Computed values

Calculations on Cs2MgS4Sn (I-42m, #121) with DFT (PBEsol) yield a mean atomic volume of 28.9 A^3/atom. With DFT (PBEsol), we obtain for Li7TaO6 (R3) (remark: doubtful) an electron band mass of 2.39 m₀. With hybrid DFT (HSE06), we obtain for CuGaSTe (Cc, #9) (+1% biaxial strain parallel to (001)) a d_max from Cu to its first coordination shell of 2.626 Å and a strain along the (001) plane normal of -1.101 %. In the lab, NaSe4Ti (P21/c) shows a volume of 23.86 Å³/atom (diffraction). With PET-MAD-S 1.6 (machine-learned potential), we obtain for NaSe4Ti (P21/c, #14) a mean atomic volume of 24.6 A^3/atom. With rev-vdW-DF2, we obtain for HgTl2PbBr4 (C2/m) a hole effective mass (harmonic mean over directions) of 0.534 m₀. Calculations on LiPSr (P63/mmc, #194) with DFT-LDA yield a mean atomic volume of 20.9 A^3/atom. In experiments on unstrained TiC (Fm-3m), the volume is 10.13 Å³/atom (diffraction). Calculations on rocksalt titanium carbide (under uniaxial strain of +0.5% in the [110] direction) with DFT (r2SCAN) yield a mean atomic volume of 10.2 A^3/atom. With r2SCAN+rVV10, we obtain for B2 RuV (Pm-3m, #221) a DOS near E_F (about ±0.2 eV) of 1.551 states/eV per atom and an average band velocity magnitude at E_F of 3.205 10⁵ m/s. When unstrained O8Pb3Sb2 (phase not stated) is measured, the density is 6.58 g/cm³ (293 K). With r2SCAN+rVV10, we obtain for O8Pb3Sb2 (C2/m, #12) (+1.5% biaxial strain parallel to (001)) an a-axis lattice constant of 11.15 Å, a unit cell dimension b of 6.560 Å, a length of lattice vector c of 7.996 Å, a calculated density of 7.851 g/cc, an average nearest-neighbor distance ⟨d_NN⟩ of 2.030 Å and a shortest Sb nearest-neighbour distance of 1.905 Å. Calculations on AgInSn (F-43m, #216) with DFT (PBEsol) yield a lowest zone-center optical phonon frequency (negative if imaginary) of 103.2 cm⁻¹. Calculations on C18H14N2S4 (P21/c, #14) (+1% biaxial strain parallel to (100)) with vdW-DF-C09 (remark: doubtful) yield an electron band mass of 3.76 m₀. Calculations on Ba4P2S (Fd-3m, #227) with PBE0 yield a mean atomic volume of 42.0 A^3/atom.